Computed values

Cu2ZnSnSe3S [Cm] / HSE03 / volume 23 Å³ per atom
TaIrAl [Imma] / GGA-PBEsol / volume 15 Å³ per atom
Cu2ZrS3 [C2/m] / HSE / volume 19 Å³ per atom
La2Br4ICl [Amm2] / LDA (remark: doubtful: it relaxed to a cell whose proportions differ from the given one's by over 8%) / volume 29 Å³ per atom
SnSi3 [Cmcm], -2% biaxial strain in the (001) plane / GGA-PBEsol / volume 23 Å³ per atom
Mg3Hf3Ir3In2Ga [Imm2] / r2SCAN+rVV10 / volume 17 Å³ per atom
c-titanium(IV) sulfide / LDA / volume 18 Å³ per atom [measured: TiS2 (C2/m): volume 39.12 Å³/atom (diffraction)]
RuIrPbO6 [P312], pressure: 8 GPa / LDA (remark: doubtful) / volume 12 Å³ per atom